{"formula": "alpha-gallium", "xc": "DFT-PBE", "remark": "without LO-TO splitting", "maximum zone-center phonon frequency (no LO-TO splitting) [cm⁻¹]": 219, "observed": "highest zone-centre phonon 246 cm⁻¹ (Raman scattering)"}
{"formula": "rhombohedral ordered HgS0.8Se0.2", "sg": "R3m", "xc": "MACE-MPA-0 (machine-learned potential)", "volume per atom [Å^3/atom]": 27.9}
{"formula": "cubic MnZn3O4", "sg": "Pm-3m", "xc": "MACE-MPA-0 (machine-learned potential)", "Debye temperature derived from elastic moduli [K]": 447.1}
{"formula": "orthorhombic ordered Hf0.5Ti0.5O2", "sg": "Pmn2_1", "case": "(001)-plane biaxial strain: +2.25%", "xc": "DFT-PBEsol", "calculated Eg^dir [eV]": 3.438}
{"formula": "AlN", "sg": "F-43m", "case": "at 3 GPa", "xc": "PET-MAD-S 1.6 (machine-learned potential)", "volume per atom [Å^3/atom]": 10.3, "observed": "AlN (P63mc) at ambient pressure: volume 10.43 Å³/atom (diffraction)"}
{"formula": "BaCu3Mn4O12", "sg": "Im-3", "xc": "PBE+U", "magnetization M [μB per atom]": 0.75}
{"formula": "monoclinic Al3Ga2InP6", "sg": "Cm", "case": "[001] axis strained uniaxially by -1.6%", "xc": "DFT-PBEsol", "a-axis length [Å]": 12.98, "cell length b [Å]": 3.926, "unit cell dimension c [Å]": 10.88, "density [g/cm3]": 3.437, "average nearest-neighbor distance [Å]": 2.367, "minimum first-shell distance around P [Å]": 2.339}
{"formula": "InGa5Te6", "case": "sheet, +1.2% biaxial strain in its plane", "xc": "DFT (LDA)", "electron affinity (EA) [eV]": 3.73}
{"formula": "rhombohedral SnBi2ZnO6", "sg": "R3", "xc": "DFT-PBE", "hole effective mass mh* harmonically averaged over directions [m0]": 2.181}
{"formula": "tetragonal ordered Ga0.5In0.5BAs2", "sg": "P4/mmm", "xc": "DFT (r2SCAN)", "calculated E_gap [eV]": 0.00}
{"formula": "orthorhombic ordered Hf0.25Zr0.25Ti0.5Si2", "sg": "Amm2", "case": "(001)-plane biaxial strain: +1%", "xc": "PET-OMat-S (machine-learned potential)", "strain-induced change in total energy [meV/atom]": 2.645, "⟨σ∥⟩ (tension positive) [GPa]": 2.705}
{"formula": "MgNb2O6", "sg": "P-421m", "xc": "SevenNet-0 (machine-learned potential)", "relative energy E_rel (reference: P42/mnm ordering) [meV/atom]": 3.262}
{"formula": "rhombohedral ordered In0.5Al0.5As0.25Sb0.75", "sg": "R3m", "xc": "PET-OMAD-S (machine-learned potential)", "lowest Γ-point phonon frequency excluding acoustic modes (imaginary reported as negative) [cm⁻¹]": 29.34}
{"formula": "tetragonal Ni9NbTaTi", "sg": "P4mm", "xc": "DFT-PBE", "calculated E_gap [eV]": 0.00}
{"formula": "beta-quartz silica", "case": "[11-20] axis strained uniaxially by -1%", "xc": "non-SCC DFTB (tight binding)", "strain-induced change in total energy [meV/atom]": 0.499, "uniaxial stress σ (positive in tension) [GPa]": -1.223}
{"formula": "tetragonal MnTiBa2O6", "sg": "P4/mmm", "xc": "DFT-PBE", "remark": "not the ground state", "volume per atom [Å^3/atom]": 12.5}
{"formula": "monoclinic CdAuPdPt", "sg": "P2/m", "case": "(001)-plane biaxial strain: +3%", "xc": "SCAN", "calculated E_gap [eV]": 0.00}
{"formula": "Ni", "sg": "Fm-3m", "xc": "DFT-PBE", "bulk modulus B [GPa]": 197, "observed": "bulk modulus 188 GPa (fcc, 0 K)"}
{"formula": "orthorhombic YSc2N3", "sg": "Immm", "xc": "DFT (r2SCAN)", "remark": "doubtful", "average electron effective mass [m0]": 0.23}
{"formula": "tetragonal NiCoFe2", "sg": "P4mm", "xc": "EAM (force field)", "second-order elastic constant C44 [GPa]": 96.79, "Poisson's ratio (Voigt–Reuss–Hill average)": 0.352, "polycrystalline longitudinal sound velocity [km s⁻¹]": 4.912, "shear sound speed (polycrystalline) [km s⁻¹]": 2.345, "Debye temperature derived from elastic moduli [K]": 349.2}
{"formula": "trigonal ordered Cd0.5Zn0.5S0.5Se0.5", "sg": "P3m1", "case": "(0001) biaxial strain, ε∥ = +1%, ε⊥ = 0", "xc": "HSE06@PBE", "calculated Eg^dir [eV]": 1.945, "observed": "Cd0.5Zn0.5S0.5Se0.5 (wurtzite, P63mc): band gap 2.45 eV (film, 300 K, optical transmission)"}
{"formula": "Ni2VCr3O8", "sg": "Cm", "xc": "PBE+U", "a-axis length [Å]": 10.26, "cell length b [Å]": 6.059, "unit cell dimension c [Å]": 6.047, "angle between the a and c axes of the conventional cell [°]": 125.8}
{"formula": "monoclinic ordered Ga1.5Al0.5O3", "sg": "Cm", "xc": "SevenNet-l3i5 (machine-learned potential)", "volume per atom [Å^3/atom]": 10.6}
{"formula": "monoclinic TaLaSn2O6", "sg": "C2/m", "xc": "HSE06@PBE", "calculated Eg^dir [eV]": 3.017}
{"formula": "tetragonal RuTiSr2O6", "sg": "I4/m", "xc": "optB86b-vdW", "remark": "doubtful: it includes the strain energy of another functional's geometry", "enthalpy of formation [eV per atom]": -2.75}
{"formula": "Mg2C", "sg": "Fm-3m", "case": "-1.2% uniaxial strain along [001]", "xc": "DFT-PBEsol", "remark": "without LO-TO splitting", "maximum zone-center phonon frequency (no LO-TO splitting) [cm⁻¹]": 416}
{"formula": "tetragonal Y2Ba3O6", "sg": "I4/mmm", "xc": "DFT-PBEsol", "volume per atom [Å^3/atom]": 18.2}
{"formula": "orthorhombic AgRu", "sg": "Cmmm", "xc": "DFT-PBEsol", "a-axis length [Å]": 2.756, "cell length b [Å]": 4.566, "unit cell dimension c [Å]": 4.814, "density [g/cm3]": 11.46, "average nearest-neighbor distance [Å]": 2.667}
{"formula": "Cs2HfI6", "sg": "Fm-3m", "xc": "DFT (r2SCAN)", "lowest Γ-point phonon frequency excluding acoustic modes (imaginary reported as negative) [cm⁻¹]": 15.50, "average high-frequency dielectric constant": 3.780, "zero-frequency electronic refractive index (directional average)": 1.944, "birefringence (ne − no)": 0.000}
{"formula": "tetragonal Ba3GeSe4", "sg": "P4/mmm", "xc": "DFT-PBEsol", "lowest Γ-point phonon frequency excluding acoustic modes (imaginary reported as negative) [cm⁻¹]": -140.9}
{"formula": "tetragonal Mo2CdCaO8", "sg": "I-4", "xc": "DFT-PBE", "average electron effective mass [m0]": 1.13}
{"formula": "hexagonal Bi2Ag", "sg": "P6/mmm", "xc": "DFT-PBEsol", "density of electronic states g(E) within roughly 0.2 eV on either side of the Fermi level [states/eV per atom]": 0.455, "mean Fermi speed [10⁵ m/s]": 9.049}